Simulation summary

Hf4Nb2C3N3 (space group No. 10) by PBEsol+DMFT => largest long-lived d-shell local moment in the paramagnetic state 0.093 μ_B, largest instantaneous d-electron local moment 1.649 μ_B
Ga2SiS (space group No. 122) by PBEsol (remark: without LO-TO splitting) => highest optical phonon frequency at Γ 402 cm^-1
Mg2Nb2O7 (space group No. 12) by r2SCAN => heat of formation -2.93 eV per atom
Sr2Ag2PBi (space group No. 156), neutral Ag antisite on the Bi site (Ag_Bi), 24-atom simulation cell, with respect to the elemental phases by r2SCAN+SOC (remark: doubtful: it includes the strain energy of another functional's geometry) => E_f 1.71 eV
ScWN3 (space group No. 11), (001) surface, 15.0 Å slab by r2SCAN => computed lowest direct band-gap energy E_dir 2.139 eV
Zr4NiCu (space group I422), Hf substituting for Zr, 1 in 16 by PBEsol => density of states within about 0.4 eV of the Fermi energy 1.143 states/eV per atom
Y2GeCl2 (space group R-3m) by SevenNet-0+D3(BJ) (machine-learned potential) => B_0 38 GPa
ordered HfZr0.5Ti0.5O (space group No. 12) by HSE06 => computed band-gap energy 0.00 eV
Ba2Rh (space group No. 164), (11-20) surface, 6.6 Å slab by HSE06 => work function 2.20 eV
niobium(V) oxytriiodide (NbOI3) (space group No. 5), vanadium at the Nb position, 1 in every 6 substituted by PBEsol (remark: doubtful: it includes the strain energy of another functional's geometry) => substitutional energy 0.96 eV
ZnSnBi2 (space group No. 122), (110) surface, 6.9 Å slab by HSE06 => ionization potential (IP) 4.49 eV
VPt4Pd2 (space group No. 12), neutral vanadium antisite on the Pd site, 28-atom simulation cell, with respect to the elemental phases by HSE06 (remark: doubtful: it includes the strain energy of another functional's geometry) => E_f -1.02 eV
BaCu2Si (space group No. 59), (010) surface, 13.1 Å slab by vdW-DF-cx => density of states within about 0.2 eV of the Fermi energy 0.361 states/eV per atom
Na4AgI5 (space group No. 166), Li at the Na position (Li_Na) (site 1 of 2), 1 in every 16 substituted by HSE06 => a 4.524 Å, cell parameter along the c axis 55.31 Å, avg. dopant–NN distance (6 neighbors) 3.114 Å, volume change per atom -1.033 %
KNa2Au3P2 (space group No. 166) by vdW-DF-cx => heat of formation -0.40 eV per atom
Ta2Au (space group No. 69), (100) surface, 9.1 Å slab by r2SCAN+D3(BJ)-ATM+SOC => surface energy σ 2.77 J m⁻²
cesium hexafluoroaurate(V) (CsAuF6) (space group No. 148), (11-20) surface, 8.0 Å slab by r2SCAN => average nearest-neighbour interatomic distance 2.053 Å, extent of the slab's atomic coordinates along the surface normal 6.903 Å, shortest interatomic distance 1.903 Å
Hf6GaBi2 (space group No. 189), neutral Hf antisite on the Bi site (Hf_Bi), cell size N_atoms = 27 by MN12-SX => density of states within about 0.4 eV of the Fermi energy 0.440 states/eV per atom
TiWNi2Si2 (space group No. 11), (010) surface, 9.0 Å slab by HSE06 => computed band-gap energy 0.00 eV
TaNi5 (space group Cmmm), Ti substituting for Ta, 1 in 6 by r2SCAN => density of states within about 0.4 eV of the Fermi energy 0.911 states/eV per atom
RuPdPtO6 (space group No. 149) by r2SCAN+rVV10 => volume 11.4 A^3/atom
strontium molybdate(VI) (SrMoO4) (space group No. 63), (100) surface, 7.6 Å slab by HSE06 => ionization potential (IP) 8.51 eV
NbSn2S5Se (space group No. 1), In at the Sn position (In_Sn) (next to 6 S), 1 in every 8 substituted by optB88-vdW => density of states within about 0.4 eV of the Fermi energy 0.226 states/eV per atom
ScNbO4 (space group C2/c), (010) surface, 10.5 Å film by HISS (remark: doubtful: the cells may differ in a second way, such as a distortion that only some of them made, so their differences needn't come from the stated change) => electron affinity (EA) 2.45 eV
bcc gold by PET-OMAD-S (machine-learned potential) => volume 17.0 A^3/atom [experiment: Au (Fm-3m): volume = 16.88 Å³/atom (293 K, diffraction)]
ScAgZnAl (space group No. 216), (110) surface, 9.1 Å slab by r2SCAN => average nearest-neighbour interatomic distance 2.764 Å, extent of the slab's atomic coordinates along the surface normal 7.571 Å, shortest interatomic distance 2.719 Å
WMo2Se2Te4 (space group No. 187), neutral H interstitial (H_i), cell size N_atoms = 36 by rVV10 (remark: doubtful) => total magnetization of the cell 0.183 μ_B, maximum local spin moment 0.064 μ_B
Cr3Ir (space group Pm-3n), Sn substituting for Ir, 1 in 8 by PBEsol => substitutional energy 1.18 eV
SnGe5 (space group No. 4), neutral Ge interstitial (Ge_i), supercell of 24 atoms, under tin-rich conditions by TPSS (remark: doubtful: it includes the strain energy of another functional's geometry) => E_f 1.74 eV
AsP, Ge at the As position (Ge_As) in a sheet, with 25% germanium by r2SCAN (remark: doubtful) => total magnetization of the cell 0.440 μ_B, maximum local spin moment 0.099 μ_B
Y8As3PS3 (space group R-3m), neutral P-on-S antisite, 30-atom cell by LDA => density of states within about 0.4 eV of the Fermi energy 0.370 states/eV per atom
Ba3AlN3 (space group No. 176), neutral Al interstitial (Al_i), cell size N_atoms = 42 by r2SCAN => total magnetization of the cell 1 μ_B, maximum local spin moment 0.085 μ_B